Simulation summary

We ran vdW-DF2 on Ba4SiGeS4Se4 (Pm) and found that its computed band gap is 1.59 eV.
We ran AM05 on intermetallic Hf2V3Co (R-3m) (+2% strain along the [11-20] axis, no transverse cell relaxation) and found that its computed band gap is 0.00 eV.
Measurements on unstrained MgO (Fm-3m) find a band gap of 7.6 eV. When MgO (magnesium oxide) (P42/mnm) (-1.5% uniaxial deformation along [110]) is calculated with GGA-PBEsol, the computed band gap is 3.36 eV.
As measured, Ba0.5Sr0.5TiO3 (alloy, Pm-3m) has an optical gap of 3.96 eV (film). When BaSrTi2O6 (BST50) (Fm-3m) is calculated with DD-RSH-CAM, the computed band gap is 4.25 eV.
When the strontium zinc oxide Sr2ZnO3 (Imm2) is calculated with r²SCAN, the computed band gap is 1.60 eV.
When CsNaZnS2 (C2/c) is calculated with BLYP+D3(BJ), the computed band gap is 2.76 eV.
When the indium cadmium fluoride InCdF3 (Pm-3m) (constrained to the InZnF3 lattice) is calculated with r²SCAN, the computed band gap is 3.13 eV.
Experimentally, unstrained ZnS (8H, P63mc) has a band gap of 3.83 eV. When 8H-zinc sulfide (+1.6% biaxial strain parallel to (11-20), zero out-of-plane strain) is calculated with r²SCAN, the computed band gap is 2.52 eV.
When the barium cadmium oxide BaCdO2 (P3121) (constrained to the BaZnO2 lattice) is calculated with LDA, the computed band gap is 2.08 eV.
When the rubidium yttrium selenide RbYSe2 (R3m) is calculated with LDA (VWN), the computed band gap is 1.91 eV.
When the silver titanium fluoride Ag3TiF7 (R3m) is calculated with GGA-PBEsol, the computed band gap is 1.37 eV.
When intermetallic Ta4NbW (C2/m) ((010)-plane biaxial strain: -0.8%) is calculated with optB86b-vdW, the computed band gap is 0.00 eV.
When Al4PAs2Sb (R3m) is calculated with HISS+SOC, the computed band gap is 1.06 eV.
We ran HISS+SOC on InAl2PSb2 (Cm) and found that its computed band gap is 0.42 eV.
We ran GGA-PBEsol on Sn3Mg3Se5Te (P3m1) and found that its computed band gap is 0.72 eV.
When In3AlP3Sb (R3m) (under +3.38% shear between [0001] and [11-20]) is calculated with HSE, the computed band gap is 0.16 eV.
We ran M06-2X on CO2 (carbon dioxide) (Pnma) (external pressure of 1 GPa) and found that its computed band gap is 11.09 eV.
We ran HSE on Sn4GeSi3 (Cm) and found that its computed band gap is 0.84 eV.
When CdInBiTe (R3m) is calculated with HSE, the computed band gap is 0.00 eV.
When intermetallic ScAgCd2 (Fm-3m) is calculated with r2SCAN-L, the computed band gap is 0.00 eV.
When the sodium indium selenide NaInSe2 (C2) (constrained to the NaInS2 lattice) is calculated with DD-r2SCANH, the computed band gap is 2.69 eV.
When unstrained HfN (Fm-3m) is measured, the band gap is 0 eV (a metal, no gap). We ran optB86b-vdW on rock-salt HfN (Fm-3m) (+1.8% shear strain between [110] and [001]) and found that its computed band gap is 0.00 eV.
When the barium aluminum arsenide BaAl2As2 (R-3m) is calculated with HSE (remark: doubtful), the computed band gap is 0.21 eV.
When Y2CF2 (P-3m1) is calculated with PBE0, the computed band gap is 2.65 eV.